Computed values

## monoclinic CaGe2O5
r2SCAN0 results
theoretical smallest direct gap: 5.743 eV

## PbSn2CdS4 (P2/m)
hybrid DFT (HSE06) results
theoretical band gap: 0.00 eV

## ordered VS1.5Se0.5 (P3m1)
r2SCAN+D3(BJ) results
density: 4.273 g/cm³
mean distance to the nearest neighbour: 2.373 Å
lattice constant a: 3.210 Å
lattice constant c: 12.07 Å
mean distance from the V site to its 6 nearest neighbours: 2.385 Å

## LiCuAg2Cl4 (Fmm2)
DFT (r2SCAN) results
volume: 23.1 Å³ per atom

## ZnSnCl6 (P312)
N12-SX results
theoretical band gap: 2.60 eV

## NbCu2Co (P4/mmm)
PET-OMat-S (machine-learned potential) results
formation energy: 0.16 eV per atom

## Pt5Cu2Ni (R-3m)
MACE-MPA-0 (machine-learned potential) results
lowest optical phonon at the zone centre (negative if imaginary): 46.13 cm⁻¹

## CdAl4SbAs3Se (Pm), +2.25% biaxial strain in the (100) plane, other dimensions held
PBE0-1/3 results
theoretical smallest direct gap: 2.600 eV

## LiAuH2S2 (Pm)
GW (G0W0 from PBE) results
theoretical smallest direct gap: 1.679 eV

## Ag3Cu3Sn2 (R3m)
DFT-PBEsol results
volume: 16.1 Å³ per atom

## CrCoFe6 (I4/mmm)
PET-OMat-S (machine-learned potential) results
lowest optical phonon at the zone centre (negative if imaginary): 173.5 cm⁻¹

## Pd (palladium), biaxially strained by -1.5% in the (111) plane
AM05 results
theoretical band gap: 0.00 eV
expt.: unstrained Pd (Fm-3m): band gap = 0 eV (a metal, no gap)

## Lu3Sb2Te (P6_3/mmc)
DFT-PBEsol results
density of states within about 0.4 eV of the Fermi level: 0.311 states/eV per atom

## Ac2SeTeCl2 (P-3m1)
DFT (r2SCAN) results
bulk modulus: 52 GPa

## Fe3Sn4 (C2/m), pressure: 3 GPa
DFT (r2SCAN) results
magnetic moment: 0.00 μB per atom

## antiperovskite Ba3SnO, -3% [001] uniaxial strain
WC results
volume: 31.2 Å³ per atom
expt.: unstrained Ba3SnO (Pm-3m): volume = 32.34 Å³/atom (diffraction)

## ordered Mg0.5Zn0.5S0.5Se0.5 (P2/m), pressure: 9 GPa
DFT (r2SCAN) results
volume: 16.6 Å³ per atom

## AlB5N5Sb (P-6m2)
rev-vdW-DF2 results
formation energy: 2.27 eV per atom

## Pt2AgCu2 (I4mm)
DFT (r2SCAN) results
theoretical band gap: 0.00 eV

## RbVP2O8 (C2/m)
r2SCAN0 results
theoretical band gap: 3.28 eV

## Sr2HfPbO6 (R3)
SevenNet-0 (machine-learned potential) results
formation energy: -2.58 eV per atom

## Mg2Co2Ga3 (C2/m), -2% biaxial strain in the (001) plane
DFT-PBEsol results
theoretical band gap: 0.00 eV

## powellite (calcium molybdate)
vdW-DF3-opt1 results
elastic constant C33: 133.1 GPa
elastic constant C44: 35.94 GPa
Poisson's ratio (Hill average): 0.303
longitudinal speed of sound in a polycrystal: 5.656 km/s
transverse speed of sound in a polycrystal: 3.005 km/s
elastic Debye temperature: 428.1 K
expt.: C33 = 126.5 GPa (tetragonal, single crystal, 298 K), C44 = 36.9 GPa (tetragonal 4/m, single crystal), Poisson's ratio = 0.29, longitudinal speed of sound = 5.634 km/s (293 K, Hill average from single-crystal elastic constants), transverse speed of sound = 3.06 km/s (293 K, Hill average from single-crystal elastic constants), Debye temperature = 432.8 K (298 K, from elastic constants, Hill average from single-crystal elastic constants, ultrasonic pulse)

## Zr4GaSiC2 (P-6m2), biaxially strained by -1.2% in the (10-10) plane
DFT (r2SCAN) results
volume: 16.3 Å³ per atom

## HfSeI2 (R3m)
vdW-DF2 results
volume: 39.4 Å³ per atom

## Y2MnS4 (Fd-3m)
PET-OMat-S (machine-learned potential) results
shear modulus (Hill average): 24.32 GPa
Young's modulus (Hill average): 64.81 GPa
elastic constant C11: 89.10 GPa
elastic constant C12: 52.31 GPa
elastic constant C44: 29.31 GPa
Poisson's ratio (Hill average): 0.333

## HfIrAu (Cmcm)
WC results
theoretical band gap: 0.00 eV

## ordered AuInTe0.25Se1.75 (Pm)
DFT-PBEsol results
volume: 28.4 Å³ per atom

## CoAg (R-3m), biaxially strained by -0.8% in the (0001) plane
DFT (r2SCAN) results
magnetic moment: 0.93 μB per atom

## trigonal selenium (P3_121), +1.5% [11-20]/[0001] shear strain
mBJ results
median energy of the optical transitions: 4.309 eV

## CuBiSb (I4mm)
r2SCAN+SOC results
remark: doubtful
density of states within about 0.2 eV of the Fermi level: 0.469 states/eV per atom
mean Fermi velocity: 8.428 10⁵ m/s

## Ti4SnSiN2 (P-6m2)
PET-OMat-S (machine-learned potential) results
bulk modulus: 162 GPa